DFT results

Crystal & Symmetry & System & Method & Remark & Result & expt. \\
\hline
C15 ZrCo2 & Fd-3m & - & DFT (LDA) & - & density of states within about 0.2 eV of the Fermi level 1.262 states/eV per atom & - \\
CoPt7 & Fm-3m & - & TM & - & density of states within about 0.2 eV of the Fermi level 1.242 states/eV per atom; spin polarisation near the Fermi level -8.08 %; largest spin moment on one atom 2.231 μB & - \\
hcp Al & P63/mmc & - & DFT (LDA) & - & longitudinal speed of sound in a polycrystal 6.148 km/s; transverse speed of sound in a polycrystal 2.707 km/s; elastic Debye temperature 362.6 K & Al (Fm-3m): Debye temperature 426 K (calorimetric, limit T to 0 K); Al (fcc, Fm-3m): longitudinal speed of sound 6360 m/s (293 K); Al (phase not stated): transverse speed of sound 3.13 km/s (isotropic average) \\
AgFeP & #129 & at 1.5 GPa & OFR2 & - & volume 13 Å³ per atom & - \\
AgNi3Cu2 & P-3m1 & on the lattice of CoNi3Cu2 & MVS & - & net moment 0.3 μB per atom & - \\
carbon dioxide-III & - & at 4 GPa & DFT (r2SCAN) & - & mean electron mass 1.30 electron masses & - \\
PdNiGe$_{2}$ & #99 & - & MN12-L & - & density of states within about 0.2 eV of the Fermi level 0.254 states/eV per atom; mean Fermi velocity 6.803 10⁵ m/s & - \\
Sc$_{5}$AlB$_{2}$N$_{8}$ & #156 & at 3 GPa & r2SCANh & - & calculated band gap 2.8 eV & - \\
InB$_{4}$N$_{5}$ & #82 & - & hybrid DFT (HSE06) & - & calculated smallest direct gap 6.153 eV; hole mass (harmonic mean over directions) 0.867 m_e & - \\
Y$_{6}$As$_{2}$SbBi$_{3}$ & #12 & - & DFT-PBEsol & - & energy of formation -1.2 eV per atom & - \\
Mg$_{2}$In$_{2}$O$_{5}$ & #194 & - & SCAN & - & mean electron mass 0.27 electron masses & - \\
InGa$_{5}$P$_{2}$Sb$_{4}$ & #156 & - & DFT (r2SCAN) & - & density 5.216 g/cm³; mean distance to the nearest neighbour 2.539 Å; lattice constant a 4.213 Å; lattice constant c 20.97 Å; mean distance from the Sb site to its 4 nearest neighbours 2.653 Å & - \\
Pt$_{3}$B$_{2}$ & #74 & - & DFT-PBEsol & - & density of states within about 0.2 eV of the Fermi level 0.381 states/eV per atom & - \\
In$_{2}$AsP & #8 & - & PET-OMat-S (machine-learned potential) & - & energy relative to the Cm order 1.306 meV/atom & - \\
BaRuPF & #129 & +2% uniaxial strain along [100], other dimensions held & MS-PBEl & - & density of states within about 0.2 eV of the Fermi level 0.288 states/eV per atom & - \\
Pb$_{4}$SnS$_{3}$Se$_{2}$ & #139 & -2% uniaxial strain along [110] & hybrid DFT (HSE06) & - & calculated band gap 0.4 eV & - \\
Li$_{7}$Nb$_{12}$S$_{24}$ & #2 & - & hybrid DFT (HSE06) & - & energy of formation -1.4 eV per atom & - \\
InAl$_{2}$B$_{2}$Sb$_{4}$As & #44 & - & LAK & - & hole mass (harmonic mean over directions) 0.185 m_e & - \\
Sr$_{2}$Ca$_{2}$Sb$_{2}$Se & #139 & - & MACE-MPA-0 (machine-learned potential) & - & lowest optical phonon at the zone centre (negative if imaginary) 26.70 cm⁻¹ & - \\
Sb$_{2}$S$_{3}$ (antimony trisulfide) & #167 & at 1.5 GPa & DFT (r2SCAN) & - & volume 26 Å³ per atom & Sb2S3 (Pnma) at ambient pressure: volume 24.25 Å³/atom (diffraction) \\
VPt$_{3}$ & #59 & on the lattice of NbPt3 & DFT (r2SCAN) & - & density of states within about 0.2 eV of the Fermi level 0.888 states/eV per atom & - \\
MgNiO$_{2}$ & #47 & - & hybrid DFT (HSE06) & - & volume 9 Å³ per atom & - \\
Cs2TlAlCl6 & Fm-3m & +1.5% biaxial strain in the (111) plane & DD-PBE0 & - & calculated smallest direct gap 6.471 eV & - \\
Pt$_{2}$Ni & #71 & spins ferromagnetic & r2SCAN-L & - & density of states within about 0.4 eV of the Fermi level 1.339 states/eV per atom; spin polarisation near the Fermi level -36.28 %; largest spin moment on one atom 0.830 μB & - \\
RuO$_{2}$ (ruthenium dioxide) & #136 & - & DFT (LDA) & - & density of states within about 0.2 eV of the Fermi level 0.571 states/eV per atom & - \\
UCo$_{2}$Ge$_{2}$ & #139 & +0.8% biaxial strain in the (001) plane & SevenNet-l3i5 (machine-learned potential) & without LO-TO splitting & top optical phonon 275 cm⁻¹ & - \\
Ni3Ag2In & C2 & at 5 GPa & DFT-PBEsol & - & density of states within about 0.2 eV of the Fermi level 0.751 states/eV per atom & - \\
Sn$_{2}$GeC$_{5}$ & #44 & - & DFT (r2SCAN) & - & density of states within about 0.4 eV of the Fermi level 0.247 states/eV per atom & - \\
VRuCoPd & Pmmm & - & hybrid DFT (HSE06) & - & bulk modulus 270 GPa & - \\
In$_{3}$Ga$_{2}$PAs$_{4}$ & #8 & - & mBJ & - & calculated band gap 1.0 eV & - \\
BaCa$_{2}$Hg$_{4}$ & #71 & - & DFT (r2SCAN) & - & energy of formation -0.6 eV per atom & - \\
Ga5N2PAs2 & R3m & -0.8% biaxial strain in the (0001) plane & PET-OMat-S (machine-learned potential) & - & volume 18 Å³ per atom & - \\